Computed values

Sr2AlTaO6 (strontium aluminum tantalate) in Fm-3m, No. 225 (on the lattice of Ba2AlTaO6) was studied in SG4, where its lowest optical phonon at the zone centre (negative if imaginary) equals 48.91 cm⁻¹, its mean electronic relative permittivity equals 4.399, its long-wavelength refractive index (mean over directions) equals 2.097 and its birefringence (extraordinary less ordinary index) equals 0.000.
NaFe2IO6 in R3, No. 146 was studied in MVS, where its largest spin moment on one atom equals 4.007 μB.
HgP2 in Pna21, No. 33 was studied in optB88-vdW, where its energy of formation equals -0.10 eV/atom.
Within PBEsol+DMFT, WPt2Ni2 in C2/m, No. 12 is found to have a largest lasting moment of a d shell in the paramagnet of 0.098 μB, a largest instantaneous moment of a d shell of 1.035 μB and a mass enhancement of the quasiparticles of 1.239.
HgCrF6 in R-3, No. 148 was studied in LDA+SOC, where its density of states within about 0.2 eV of the Fermi level equals 0.804 states/eV per atom, its largest spin moment on one atom equals 1.846 μB and its largest orbital moment on one atom, in size equals 0.087 μB.
Within r²SCAN+rVV10, In5N4As in Imm2 is found to have a density of states within about 0.2 eV of the Fermi level of 0.082 states/eV per atom.
LiCdPSe4 in I-4, No. 82 was studied in DFT (PBEsol), where its mean electron mass equals 1.14 m_e.
Within r2SCAN meta-GGA, ScZrRhCu in F-43m, No. 216 (at 3 GPa) (remark: without LO-TO splitting) is found to have a top optical phonon of 239 cm-1.
PbTa2O6 (lead metatantalate) in P4/mmm, No. 123 (+0.75% uniaxial strain along [001]) was studied in SevenNet-l3i5+D3(BJ) (machine-learned potential), where its energy relative to the unstrained cell equals 0.702 meV/atom and its uniaxial stress, positive in tension equals 2.098 GPa.
Mg4SiGeO8 in P3m1, No. 156 was studied in DFT (PBEsol), where its mean electronic relative permittivity equals 3.051, its long-wavelength refractive index (mean over directions) equals 1.747 and its birefringence (extraordinary less ordinary index) equals 0.048.
rutile vanadium(IV) oxide in P42/mnm, No. 136 (at 2.5 GPa) was studied in r2SCAN meta-GGA (remark: without LO-TO splitting), where its top optical phonon equals 661 cm-1. Experimentally, VO2 (low-temperature phase, P21/c) at ambient pressure has a highest zone-centre phonon of 710 cm⁻¹ (infrared-active, E perpendicular to a_m, infrared spectroscopy).
Within HISS, Ni2GaZn in P63/mmc, No. 194 is found to have a density of states within about 0.2 eV of the Fermi level of 0.424 states/eV per atom.
ScGa4AlAs6 in P3m1 was studied in r²SCAN+rVV10+SOC, where its hole mass (harmonic mean over directions) equals 0.222 m_e.
Within DFT (PBEsol), Ta4Cr3 in P6/mmm, No. 191 (+1.2% uniaxial strain along [0001]) (remark: without LO-TO splitting) is found to have a top optical phonon of 306 cm-1.
chalcopyrite lithium gallium diselenide was studied in r2SCAN meta-GGA, where its lattice constant a equals 5.872 Å, its lattice constant c equals 10.83 Å, its density equals 4.173 g/cm³ and its mean distance to the nearest neighbour equals 2.447 Å. Experiment gives it a = 5.861, c = 10.728 Å (powder X-ray diffraction). Experiment gives LiGaSe2 (Pna21) a density of 4.24 g/cm³ (single crystal, calculated from X-ray cell).
Within r2SCAN meta-GGA, CaLa2SnO6 in R3, No. 146 is found to have a mean electron mass of 0.70 m_e.